Computed values

[PBEsol] Cs₂Rb₂KNaAs₂ (space group No. 156): energy of formation = -0.3 eV/atom
[r2SCAN+rVV10] (100) Rb₂CrCl₄ surface (space group No. 139), 5.0 Å film: electron affinity = 3.5 eV
[sX-LDA] InAlPAs (space group No. 8): calculated smallest direct gap = 1.434 eV
[SevenNet-l3i5 (machine-learned potential)] (112̄0) Co₂Pd₃Ni₂ surface (space group No. 160), 6.5 Å film: surface energy = 1.6 J/m2
[HSE06] Zr3Fe (space group Cmcm), (100) surface, 4.9 Å film: net moment = 0.2 μB/atom
[SOGGA] Pd8Si (space group I4/mmm): energy of formation = -0.3 eV/atom
[r²SCAN] VCr₂Mn (space group No. 216) (remark: doubtful: the run may have ended in a false, metastable or unconverged electronic or spin state): spin polarisation near the Fermi level = 19.97 %
[r²SCAN] Mo₅RuAgAl (space group No. 25), Cd incorporated on the Al sublattice (Cd_Al), 1 in 4: substitution energy = 2.2 eV
[HSE06] cubic double perovskite Ba₂ZnUO₆, neutral Zn on the Ba site (Zn_Ba), 30-atom cell, from the pure elements (remark: doubtful: it includes the strain energy of another functional's geometry): defect formation energy = 4.6 eV
[LDA] (100) TiMo₆ surface (space group No. 69), 7.8 Å film: work function = 4.3 eV
[r²SCAN] (112̄0) CrWCN surface (space group No. 156), 8.4 Å film: work function = 4.7 eV
[HSE06] (112̄0) YAgSe₂ surface (space group No. 164), 16.1 Å film: calculated smallest direct gap = 2.375 eV
[PBEsol] TaNi2P2, (11-20) film, about 15 Å thick (on the ordered crystal's own axes), with Pt for the outermost Ni: density of states within about 0.2 eV of the Fermi level = 0.561 states/eV per atom
[MACE-MPA-0 (machine-learned potential)] Hf₃InP (space group No. 63): bulk modulus = 102 GPa
[N12-SX] (110) TiRhAs surface (space group No. 216), 10.3 Å film: electron affinity = 3.6 eV
[PBEsol] MnCo₄Pd (space group No. 10): shortest distance between two atoms = 2.382 Å
[PET-OMAD-S (machine-learned potential)] CuIn₂Bi₂ (space group No. 15), neutral In on the Bi site (In_Bi), 30-atom cell, from the pure elements: defect formation energy = -0.1 eV
[PBEsol] fergusonite YNbO₄ (space group No. 15), La incorporated on the Nb sublattice (La_Nb), 1 in 4: substitution energy = 3.8 eV
[PBEsol] Co₂AuCu₃Sn₆ (space group No. 149): volume = 18 Å³/atom
[HSEsol] TaSe₂ (space group No. 166), nanosheet, 3 layers: calculated band gap = 0.0 eV; vs lab value: bulk TaSe2 (P63/mmc): band gap = 0 eV (a metal, no gap)
[HSE06] Sc4PdCu2Ga (space group R-3m): density of states within about 0.4 eV of the Fermi level = 0.526 states/eV per atom
[Hartree-Fock] ScAgP₂O₇ (space group No. 5), neutral P vacancy (V_P), 33-atom cell: net spin moment of the cell = 3 μB, largest spin moment on one atom = 0.835 μB
[HSE06] BaZn2B2O6 (space group P-1), Ag substituting for Zn, 1 in 6: calculated widest gap near the Fermi level = 3.015 eV, calculated gap between filled and empty levels = 1.632 eV, net spin moment of the cell = 1 μB, largest spin moment on one atom = 0.441 μB
[PBEsol] YSc₂Al₃N₆ (space group No. 164), P incorporated on the N sublattice (P_N) (next to 6 Al), 1 in 24: lattice constant a = 3.111 Å, lattice constant c = 15.19 Å, mean distance from the doped site to its 6 nearest neighbours = 2.307 Å, change in volume per atom = 3.615 %